Zr2Ga (I4/mcm): calculated and measured properties

Lattice constant a
- calculated, DFT-r2SCAN: 6.703 Å
- calculated, r²SCAN+rVV10: 6.678 Å
- calculated, BLYP: 6.787 Å
- calculated, DFT (LDA): 6.545 Å
- calculated, r²SCAN0: 6.705 Å
- calculated, DFT-HSE06: 6.703 Å
- calculated, RPBE: 6.769 Å
- calculated, rVV10: 6.748 Å
- calculated, rev-vdW-DF2: 6.672 Å
- calculated, DFT-PBE: 6.714 Å
- calculated, PBE0: 6.709 Å
- calculated, vdW-DF2: 6.824 Å
- calculated, DFT-PBEsol: 6.623 Å
- calculated, vdW-DF-cx: 6.641 Å
- lab: 6.708 Å (diffraction)

Lattice constant c
- calculated, DFT-PBE: 5.446 Å
- calculated, DFT-r2SCAN: 5.432 Å
- calculated, revPBE: 5.481 Å
- calculated, DFT-PBEsol: 5.397 Å
- calculated, DFT-HSE06: 5.425 Å
- calculated, BEEF-vdW: 5.452 Å
- calculated, revTPSS: 5.394 Å
- calculated, r²SCAN+rVV10: 5.427 Å
- calculated, HSEsol: 5.39 Å
- calculated, PBE+D3: 5.395 Å
- calculated, PBE0: 5.42 Å
- calculated, DFT (LDA): 5.367 Å
- calculated, revPBE+D3: 5.365 Å
- calculated, LAK: 5.544 Å
- lab: 5.443 Å (CuAl2 type)
- lab: 5.437 Å (diffraction)

Formation energy
- calculated, DFT-r2SCAN: -0.53 eV/atom
- calculated, PET-MAD (a learned potential that was trained on r²SCAN), at its own relaxed structure and not DFT's: -0.563 eV/atom
- calculated, vdW-DF-cx: -0.504 eV/atom
- calculated, PBE0: -0.526 eV/atom
- calculated, DFT-PBEsol: -0.509 eV/atom
- calculated, r²SCAN+D4: -0.527 eV/atom
- calculated, PBE+D3: -0.507 eV/atom
- calculated, DFT (LDA): -0.535 eV/atom
- calculated, DFT-HSE06: -0.524 eV/atom
- calculated, BEEF-vdW: -0.45 eV/atom
- calculated, DFT-PBE: -0.471 eV/atom
- calculated, BEEF-vdW, with its ensemble's spread: -0.45 eV/atom
- calculated, vdW-DF3-opt2: -0.482 eV/atom
- calculated, r²SCAN0: -0.559 eV/atom
- lab: -160 kJ/mol, or -0.553 eV per atom (formation enthalpy, give or take 0.022, by direct synthesis calorimetry)
- lab: -160.2 kJ/mol, or -0.5535 eV/atom (formation enthalpy, powder, high-temperature direct synthesis calorimetry)